{"formula": "Ca3In2As4", "sg": "C2/m", "xc": "PBEsol", "atomic volume [Å³ per atom]": 27.2}
{"formula": "trigonal YZr2N3 (yttrium zirconium nitride)", "sg": "No. 164", "xc": "r2SCAN", "atomic volume [Å³ per atom]": 12.8}
{"formula": "monoclinic CsRb3I8 (cesium rubidium iodide)", "sg": "No. 8", "xc": "PBEsol", "atomic volume [Å³ per atom]": 50.4}
{"formula": "Be4TeSe3", "sg": "Amm2", "xc": "r2SCAN+D3(BJ)", "atomic volume [Å³ per atom]": 19.0}
{"formula": "tetragonal TiV5Sb2 (titanium vanadium antimonide)", "sg": "No. 115", "xc": "r2SCAN", "atomic volume [Å³ per atom]": 15.2}
{"formula": "tetragonal intermetallic ScFeGa5", "sg": "No. 123", "xc": "r2SCAN+rVV10", "atomic volume [Å³ per atom]": 15.7}
{"formula": "Y4PNS2", "sg": "P2/m", "xc": "vdW-DF", "atomic volume [Å³ per atom]": 20.7}
{"formula": "tetragonal intermetallic Hf2NbAu", "sg": "No. 123", "xc": "PBEsol", "atomic volume [Å³ per atom]": 19.0}
{"formula": "rhombohedral Y2BiTe (yttrium bismuth telluride)", "sg": "No. 166", "xc": "r2SCAN", "atomic volume [Å³ per atom]": 30.5}
{"formula": "tetragonal FeCoPd2P2 (iron cobalt palladium phosphide)", "sg": "No. 115", "xc": "PET-OMat-S (machine-learned potential)", "atomic volume [Å³ per atom]": 12.8}
{"formula": "hexagonal intermetallic MgNi2Zn3", "sg": "No. 191", "xc": "r2SCAN", "atomic volume [Å³ per atom]": 14.1}
{"formula": "hexagonal TaNb5N6 (tantalum niobium nitride)", "sg": "No. 189", "xc": "PBEsol", "atomic volume [Å³ per atom]": 10.4}
{"formula": "Sn2AlNbO6", "sg": "Pmm2", "xc": "SCAN+rVV10", "atomic volume [Å³ per atom]": 12.4}
{"formula": "L12 MgPt3", "xc": "r2SCAN", "atomic volume [Å³ per atom]": 15.2, "expt.": "MgPt3 (P4/mmm): volume 14.00 Å³/atom (diffraction)"}
{"formula": "cubic intermetallic TiTaMnNi", "sg": "No. 216", "xc": "PET-MAD-S 1.6 (machine-learned potential)", "atomic volume [Å³ per atom]": 13.7}
{"formula": "LiTi2C", "sg": "R3m", "xc": "HSE12", "atomic volume [Å³ per atom]": 15.0}
{"formula": "hexagonal AgAuAl2O4 (silver gold aluminum oxide)", "sg": "No. 187", "case": "1 + 1 superlattice", "xc": "PBEsol", "atomic volume [Å³ per atom]": 11.0}
{"formula": "cubic intermetallic Ni2AuSn", "sg": "No. 225", "xc": "PBEsol", "atomic volume [Å³ per atom]": 14.2}
{"formula": "trigonal Pt2S2Se4Ti", "sg": "No. 156", "xc": "BEEF-vdW", "remark": "doubtful: it relaxed to a cell whose proportions differ from the given one's by over 8%", "atomic volume [Å³ per atom]": 23.9}
{"formula": "K5AuI4", "sg": "C2/m", "xc": "r2SCAN", "atomic volume [Å³ per atom]": 43.2}
{"formula": "Sc6Ir3Cu2Ag", "sg": "Immm", "xc": "r2SCAN", "atomic volume [Å³ per atom]": 17.1}
{"formula": "tetragonal lanthanum oxybromide (LaOBr)", "sg": "No. 129", "case": "at 1.5 GPa", "xc": "r2SCAN", "atomic volume [Å³ per atom]": 21.1, "expt.": "LaOBr (P4/nmm) at ambient pressure: volume 21.31 Å³/atom (diffraction)"}
{"formula": "rhombohedral AtCa2O6Rb", "sg": "No. 148", "xc": "r2SCAN", "atomic volume [Å³ per atom]": 16.8}
{"formula": "trigonal Ga3InSeTe3", "sg": "No. 156", "case": "-1.5% biaxial strain in the (0001) plane", "xc": "LDA", "atomic volume [Å³ per atom]": 28.1}
{"formula": "MgCu", "sg": "Cmcm", "xc": "PET-OMAD-S (machine-learned potential)", "atomic volume [Å³ per atom]": 15.8}
{"formula": "In3BN2P2", "sg": "P-4m2", "case": "+1.5% biaxial strain in the (001) plane", "xc": "HISS+SOC", "atomic volume [Å³ per atom]": 16.6}
{"formula": "rhombohedral K2RbYI6 (potassium rubidium yttrium iodide)", "sg": "No. 146", "xc": "r2SCAN", "atomic volume [Å³ per atom]": 49.4}
{"formula": "orthorhombic BrCl2I3In2Mg2", "sg": "No. 69", "xc": "MACE-MPA-0 (machine-learned potential)", "atomic volume [Å³ per atom]": 32.2}
{"formula": "CaFeOTe", "sg": "P21/m", "xc": "HSE06", "atomic volume [Å³ per atom]": 20.7}
{"formula": "monoclinic As3MgP", "sg": "No. 7", "xc": "BEEF-vdW", "atomic volume [Å³ per atom]": 23.3}
{"formula": "monoclinic intermetallic CaLaZn", "sg": "No. 8", "xc": "HISS+SOC", "atomic volume [Å³ per atom]": 31.9}
{"formula": "rhombohedral K2LiSb (potassium lithium antimonide)", "sg": "No. 160", "xc": "HSE06", "atomic volume [Å³ per atom]": 34.3}